DFT results

When W2MoO9 [Cmmm] (+0.75% uniaxial strain along [001]) is calculated with PBEsol, the longest center-to-vertex distance in the O coordination polyhedron is 1.916 angstrom and the strain averaged over the two transverse directions is -0.050 %. When hexagonal diamond silicon is calculated with PBE, the mass density is 2.284 g cm⁻³, the mean distance to the closest neighbouring atom is 2.363 angstrom, the a is 3.850 angstrom, the c lattice constant is 6.363 angstrom and the shortest Si–X distance (X any atom) is 2.363 angstrom. In experiments on it, a = 3.8, c = 6.28 Å (δ-Si, α-La type, decompressed from β-Si). In experiments on Si (Fd-3m), the density is 2.3296 g/cm³ (near STP). We ran PBE+U on NaScMn2O4 [P4/nmm] and found that its highest spin magnetic moment among all atomic sites is 4.500 μB. We ran PET-OMat-S (machine-learned potential) on Co2Al13Cd [Amm2] (remark: doubtful: it relaxed to a cell whose proportions differ from the given one's by over 8%) and found that its ΔHf is -0.01 eV per atom. We ran optB88-vdW on AgLiTcCl6 [R3] and found that its atomic volume is 22.1 Å^3/atom. When BaPbZr2O6 [Pmm2] (uniaxial [001] strain of +3%) is calculated with LDA (remark: doubtful), the mh* (harmonic average over directions) is 0.969 m_e and the uniaxial stress (tension positive) is 3.973 GPa. We ran PBE on CoNiTe2 [P-3m1] (5 GPa) and found that its atomic volume is 17.3 Å^3/atom. When FeB (iron monoboride) [Cmcm] is calculated with WC, the mean density of states in a window of roughly ±0.2 eV centred on EF is 0.790 states/eV per atom, the mean Fermi speed is 2.745 10⁵ m/s, the spin polarisation in the vicinity of the Fermi level is -45.10 % and the highest spin magnetic moment among all atomic sites is 1.367 μB. In experiments on FeB (Pnma), the ordered moment is 1.1 μB (for Fe, 4 K, magnetisation). We ran PBEsol on RuPt3Ni4Si8 [Pm] and found that its mass density is 8.960 g cm⁻³, its mean distance to the closest neighbouring atom is 2.324 angstrom, its a is 7.883 angstrom, its lattice parameter b is 3.427 angstrom, its c lattice constant is 7.894 angstrom and its angle β between the conventional lattice vectors a and c is 95.21 °. When HfTaO4 [P-4m2] is calculated with PBE, the mass density is 10.69 g cm⁻³, the mean distance to the closest neighbouring atom is 2.062 angstrom, the a is 3.585 angstrom, the c lattice constant is 5.117 angstrom and the ⟨d⟩ from the Ta site to its 4 NNs is 2.051 angstrom. When Ag7In5 [Imm2] (+2.4% uniaxial strain along [100], other dimensions held) is calculated with PBEsol (remark: doubtful), the E_strain is 3.332 meV/atom. We ran PBE on LaScTa2O8 [P2] (in the LaYTa2O8 lattice) and found that its mean distance to the closest neighbouring atom is 2.011 angstrom and its ⟨d⟩ from the Sc site to its 8 NNs is 2.453 angstrom. When a sheet of Bi2OSe2 (on the lattice of Bi2OS2) is calculated with PBE, the mean distance to the closest neighbouring atom is 2.598 angstrom, the thickness excluding van der Waals radii is 12.67 angstrom and the mean radius of the first coordination shell around the selenium site is 2.872 angstrom. We ran PET-OMAD-S (machine-learned potential) on Ga5BN4P2 [P3m1] and found that its compression modulus is 146 GPa. When Pt3Ag [Cmmm] is calculated with PBEsol, the mean density of states in a window of roughly ±0.2 eV centred on EF is 0.881 states/eV per atom. When AuCuSn8 [C222] is calculated with PBEsol, the a is 6.429 angstrom, the lattice parameter b is 11.59 angstrom, the c lattice constant is 6.442 angstrom, the mass density is 8.371 g cm⁻³ and the mean distance to the closest neighbouring atom is 2.770 angstrom. When MgZnSi2N4 [P2_1] (uniaxial [100] strain of +1.6%) is calculated with PBE0@PBE, the theoretical E_gap is 5.79 eV. When ε-tantalum nitride [P-62m] is calculated with LDA, the ΔHf is -1.54 eV per atom. In the lab, TaN (phase not stated) shows a formation enthalpy of -58.2 kcal/mol (298 K). When an isolated sheet of BiSbTe3 (isotropic in-plane strain of -1.5%) is calculated with HSE06@PBE (remark: doubtful), the electron affinity χ is 3.76 eV. We ran PBE on NaZnP [P4/nmm] (uniaxial [001] strain of +3%) and found that its uniaxial stress (tension positive) is 1.700 GPa. We ran r2SCAN on MoRuN2 [P6_3/mmc] and found that its atomic volume is 9.9 Å^3/atom. When HfO2 [P42/nmc] (-1% uniaxial strain along [001]) is calculated with PBEsol, the E_strain is 1.249 meV/atom and the uniaxial stress (tension positive) is -3.440 GPa. We ran r2SCAN on ordered BaS0.5Te0.5 [R-3m] (-0.75% isotropic strain within the (0001) plane) and found that its theoretical E_gap is 1.91 eV. When ScIn2GaN4 [Cm] (-1.5% isotropic strain within the (001) plane) is calculated with GLLB-SC (remark: doubtful), the mh* (harmonic average over directions) is 1.177 m_e. When ordered SnS0.75Se1.25 [Cm] (50% unlike-species pairs, Cm ordering) is calculated with LDA (remark: doubtful: it includes the strain energy of another functional's geometry), the ΔHf is -0.41 eV per atom. We ran PBE on LiCdCoF6 [P-31c] (antiferromagnetic order between adjacent (0001) planes) and found that its total magnetic moment per atom is 0.00 μ_B/atom. When ordered ZnS0.5Se0.5 [P3m1] ((0001) plane strained biaxially by +2.4%, remaining dimensions unchanged) is calculated with PBEsol (remark: doubtful), the mean electronic dielectric constant ε∞ is 6.806 and the directionally averaged long-wavelength refractive index is 2.609. We ran PET-OMat-S (machine-learned potential) on ordered Mg0.25Zn0.75O [Pmm2] ((001) plane strained biaxially by -3%, remaining dimensions unchanged) and found that its softest optical mode frequency at q = 0 (negative if unstable) is 84.05 cm⁻¹. When R8 germanium is calculated with PET-MAD-S 1.6 (machine-learned potential), the compression modulus is 59 GPa. When Ge (diamond structure, Fd-3m) is measured, the bulk modulus is 77 GPa (single crystal). When MoNiSi2 [Pmn2_1] is calculated with PET-OMat-S (machine-learned potential), the softest optical mode frequency at q = 0 (negative if unstable) is 125.4 cm⁻¹. When CdZnSSe [P3m1] (2 GPa) is calculated with PBE (remark: without LO-TO splitting), the highest-frequency Γ mode without LO–TO splitting is 316 cm⁻¹. We ran RPBE on Fe2Co3Pt3 [P-4m2] and found that its total magnetic moment per atom is 1.53 μ_B/atom.